HSE06 hybrid DFT run on trigonal ordered CaAuP0.5Sb0.5 (space group P3m1, trigonal), under 4 GPa pressure finished: computed band gap = 0.00 eV
HISS run on monoclinic Ag3CuIn2 (space group Pm, monoclinic), shear strain of +0.75% between the [001] and [010] directions finished: computed band gap = 0.00 eV
r2SCAN meta-GGA run on Zr3TiSe2Te6 (space group P2/m), +2% biaxial strain in the (001) plane, other dimensions held finished: computed band gap = 0.00 eV
evGW0@PBEsol run on rhombohedral hafnium disulphide (HfS2) (space group R-3m, rhombohedral) finished: computed band gap = 2.02 eV; vs experiment: HfS2 (P-3m1): band gap 1.96 eV
DFT (PBEsol) run on monoclinic Sr2Li2HfSe5 (space group C2/m, monoclinic) finished: computed band gap = 0.50 eV
B3LYP run on orthorhombic aluminium phosphide (AlP) (space group Cmc2_1, orthorhombic) finished: computed band gap = 3.22 eV; vs experiment: AlP (F-43m): band gap 2.5 eV (4 K, excitonic edge of the indirect gap)
HSE06 hybrid DFT run on hexagonal MgTiAu2Si2 (space group P-6m2, hexagonal) finished: computed band gap = 0.00 eV
HSE12s run on CsNa2Bi (space group Pmmn), -1.5% uniaxial strain along [010], other dimensions held finished: computed band gap = 0.44 eV
HSE06 hybrid DFT run on rhombohedral ordered RhBiSe0.25S0.75 (space group R3, rhombohedral) finished: computed band gap = 0.88 eV
HSE06 hybrid DFT run on tetragonal InAl2N3 (space group I-4m2, tetragonal), (001) biaxial strain, ε = -0.5% finished: computed band gap = 2.95 eV
TM run on rhombohedral CaMnF6 (space group R-3, rhombohedral), ε_[0001] = -4.5%, uniaxial finished: computed band gap = 2.92 eV
evGW@r2SCAN run on alpha-SnSe (space group Pnma), +0.8% uniaxial strain along [100] finished: computed band gap = 1.04 eV; vs experiment: unstrained SnSe (Pnma): band gap 0.9 eV (indirect)
GW (G₀W₀@PBEsol) run on fluorite-type cobalt disilicide (space group Fm-3m, cubic) finished: computed band gap = 0.00 eV
AM05 run on tetragonal LiZn2GaS4 (space group I-42m, tetragonal) finished: computed band gap = 2.56 eV
HSE06+D3 run on monoclinic RhAlBr6 (space group C2, monoclinic) finished: computed band gap = 3.03 eV
PBEsol+D3(BJ) run on rhombohedral MgAgI3 (space group R-3, rhombohedral) finished: computed band gap = 2.54 eV